First-principles data

Calculations on CsPrCdTe3 (space group Cmcm) with HSE06 (remark: 4f levels left out) yield a calculated energy gap of 2.14 eV.
With HSE06, we obtain for Br₆CeNa₃ (space group No. 146) a calculated energy gap of 4.84 eV.
With r2SCAN, we obtain for Ag₂CuPt₅ (space group No. 139) a calculated energy gap of 0.00 eV.
Calculations on AsCuO₆Pt (space group No. 163) with HSE06 yield a calculated energy gap of 0.00 eV.
Calculations on Bi₃La₂Y (space group No. 164) with HSE06 yield a calculated energy gap of 0.00 eV.
When InTe (I4/mcm) is measured, the band gap is 0.22 eV (polycrystal, optical absorption). With GW (G₀W₀@r2SCAN), we obtain for indium monotelluride (space group No. 187) a calculated energy gap of 1.26 eV.
Calculations on MgHfIrGa (space group F-43m) with HSE06 yield a calculated energy gap of 0.00 eV.
With GW (G₀W₀@r2SCAN), we obtain for Ba₂GaInO₅ (space group No. 74) a calculated energy gap of 3.38 eV.
With HSE06, we obtain for Rb2LiPS4 (space group Fddd) a calculated energy gap of 3.84 eV.
Calculations on barium pyroborate (space group No. 2) with HSE06 yield a calculated energy gap of 5.63 eV.
Calculations on GeMn₄Se₈ (space group No. 166) with HSE06 yield a calculated energy gap of 0.00 eV.
Calculations on F₆LiNaTe (space group No. 102) with HSE06 yield a calculated energy gap of 5.39 eV.
Calculations on ErCdNpO6 (space group P42nm) with HSE06 (remark: 4f levels left out) yield a calculated energy gap of 2.93 eV.
With HSE06, we obtain for Ce₂Cs₅F₁₂ (space group No. 12) a calculated energy gap of 0.20 eV.
Calculations on C6H12FeN8O8 (space group P-1) with HSE06 yield a calculated energy gap of 2.89 eV.
With GW (G₀W₀@r2SCAN), we obtain for O₈P₂SrV (space group No. 12) a calculated energy gap of 2.52 eV.
With HSE06, we obtain for AgSbF7 (space group Pnma) a calculated energy gap of 2.91 eV.
With HSE06, we obtain for copper thiophosphate (space group No. 121) a calculated energy gap of 2.13 eV.
Calculations on Pd₂Sn₃ (space group No. 194) with r2SCAN yield a calculated energy gap of 0.00 eV.
With HSE06, we obtain for IrP₂RhSr (space group No. 154) a calculated energy gap of 0.62 eV.
Calculations on AgCd₂F₉K₃ (space group No. 164) with HSE06 yield a calculated energy gap of 1.17 eV.
Calculations on F₁₄Sr₄Zn₃ (space group No. 189) with HSE06 yield a calculated energy gap of 7.41 eV.
With HSE06, we obtain for Ba₃CaO₆Sr₂ (space group No. 12) a calculated energy gap of 3.95 eV.
With HSE06, we obtain for Ge₂Ru₂Th (space group No. 139) a calculated energy gap of 0.00 eV.